Crystal & Space group & Case & Functional & Result & experimental value \\
\hline
ZrW2O8 & P213 & on the r2SCAN structure & G0W0 from PBE & calculated minimum direct energy gap 5.85 eV & optical gap 4.0 eV (at an unstated temperature) \\
monoclinic tungsten(VI) oxide & P2$_1$/c, no. 14 & - & MS2 & lattice parameter along the a axis 7.387 Å; b 7.567 Å; lattice parameter c 10.690 Å; β angle 133.44 degrees & a = 7.297, b = 7.528, c = 7.68 Å (monoclinic, powder, P21/n setting, XRD Rietveld refinement, on the paper's own axes) \\
pyrite-type nickel disulfide & Pa$\bar{3}$, no. 205 & - & LAK & spin moment per Ni atom 1.48 Bohr magnetons & ordered moment 1.17 μB (for Ni, 4.2 K, neutron powder diffraction) \\
orthorhombic lanthanum scandate & - & - & HSE06+D3 & calculated minimum direct energy gap 5.91 eV & band gap 6.0 eV (onset of optical conductivity) \\